Calculated properties

formula  symmetry  case  method  result  measured
HfSi3C4  #156  at p = 6 GPa  DFT (PBE)  unit-cell edge length a 3.177 angstrom; lattice constant c 10.56 angstrom; density ρ 5.592 g cm⁻³; mean NN distance 1.911 angstrom; minimum first-shell distance around C 1.845 angstrom; largest C–ligand distance in the first coordination shell 2.060 angstrom  -
Cs2Se5  #19  -  DFT (PBE)  unit-cell edge length a 7.165 angstrom; b 7.427 angstrom; lattice constant c 21.13 angstrom; density ρ 3.903 g cm⁻³; mean NN distance 2.744 angstrom  -
ordered HfSn0.5Ge0.5O4  #65  -  DFT (r2SCAN)  unit-cell edge length a 6.636 angstrom; b 6.700 angstrom; lattice constant c 6.247 angstrom; density ρ 8.086 g cm⁻³; mean NN distance 1.974 angstrom; minimum first-shell distance around Hf 2.055 angstrom  -
Al2Ga4P3As3  #1  under uniaxial strain of -1% in the [010] direction  DFT (r2SCAN)  unit-cell edge length a 6.814 angstrom; b 6.748 angstrom; lattice constant c 6.831 angstrom; density ρ 4.200 g cm⁻³; mean NN distance 2.383 angstrom; minimum first-shell distance around As 2.418 angstrom  -
Sc  #166  under biaxial strain of +1% in the (0001) plane  DFT (PBEsol)  unit-cell edge length a 3.288 angstrom; lattice constant c 23.00 angstrom; density ρ 3.120 g cm⁻³; mean NN distance 3.169 angstrom; minimum first-shell distance around Sc 3.156 angstrom; largest Sc–ligand distance in the first coordination shell 3.288 angstrom  unstrained Sc (α, P63/mmc): density 2.989 g/cm³ (273 K)
Zr2Ni  #140  at p = 1.5 GPa  DFT (PBEsol)  unit-cell edge length a 6.402 angstrom; lattice constant c 5.122 angstrom; density ρ 7.629 g cm⁻³; mean NN distance 2.665 angstrom; minimum first-shell distance around Ni 2.561 angstrom; largest Ni–ligand distance in the first coordination shell 2.718 angstrom  Zr2Ni (I4/mcm) at ambient pressure: density 7.234 g/cm³ (single crystal, 293 K); Zr2Ni (I4/mcm) at ambient pressure: a = 6.509, c = 5.259 Å (303 K, powder XRD)
ordered In0.5GaAl0.5O3  #8  under uniaxial strain of -2% in the [001] direction  DFT (PBE)  unit-cell edge length a 12.71 angstrom; b 3.133 angstrom; lattice constant c 5.865 angstrom; density ρ 5.495 g cm⁻³; mean NN distance 1.895 angstrom; minimum first-shell distance around Ga 1.837 angstrom  -
SrAuSi3  #107  under biaxial strain of +0.75% in the (001) plane  DFT (PBEsol)  unit-cell edge length a 4.413 angstrom; lattice constant c 9.831 angstrom; density ρ 6.399 g cm⁻³; mean NN distance 2.651 angstrom; minimum first-shell distance around Si 2.490 angstrom; largest Si–ligand distance in the first coordination shell 2.524 angstrom  unstrained SrAuSi3 (I4mm): a = 4.409, c = 9.947 Å
Ru2IrNiSi8  #10  under biaxial strain of -1% in the (001) plane  DFT (r2SCAN)  unit-cell edge length a 6.752 angstrom; b 3.873 angstrom; lattice constant c 7.014 angstrom; density ρ 6.494 g cm⁻³; mean NN distance 2.372 angstrom; minimum first-shell distance around Si 2.327 angstrom  -
YBiTe3  #160  -  PBE+D3(BJ)  unit-cell edge length a 4.323 angstrom; lattice constant c 30.73 angstrom; density ρ 6.817 g cm⁻³; mean NN distance 3.036 angstrom; minimum first-shell distance around Te 2.995 angstrom; largest Te–ligand distance in the first coordination shell 3.323 angstrom  YBiTe3 (Bi2Te2S type, R-3m): density 6.78 g/cm³ (directly measured density)
ordered GaTe0.5Se0.5  #187  at p = 4 GPa  PBE+D3(BJ)  unit-cell edge length a 3.845 angstrom; lattice constant c 15.38 angstrom; density ρ 5.834 g cm⁻³; mean NN distance 2.468 angstrom; minimum first-shell distance around Se 2.484 angstrom; largest Se–ligand distance in the first coordination shell 2.484 angstrom  -
Sn3PbSe2Te2  #139  under biaxial strain of +3% in the (001) plane  DFT (LDA)  unit-cell edge length a 6.280 angstrom; density ρ 6.758 g cm⁻³; largest Se–ligand distance in the first coordination shell 3.140 angstrom; ε⊥ (normal to the (001) plane) -0.269 %  -